Computed values

Zr2Ti2GeSi (space group P4mm), neutral Ti-on-Zr antisite (next to 1 Ge and 4 Si), 24-atom cell, from the pure elements; PBEsol; E_f 0.65 eV
Pt8Ga (space group I4/mmm), Ag substituting for Pt (next to 2 Ga and 10 Pt), 1 in 24; PBEsol; mean density of states in a window of roughly ±0.4 eV centred on EF 0.929 states/eV per atom
KBiS2 (space group P-3m1), (10-10) surface, 14.0 Å film; sX-LDA; calculated minimum direct band gap 2.047 eV [measured: bulk KBiS2 (alloy, Fm-3m): band gap = 1.23 eV (diffuse reflectance)]
chalcopyrite As2GeZn (space group I-42d), Se_Zn center, substitution level 1/16; r2SCAN; length of lattice vector a 5.704 Å; c 11.19 Å; ⟨dNN⟩ (dopant site, 4-fold coordination) 2.731 Å; relative change in volume per atom 1.044 %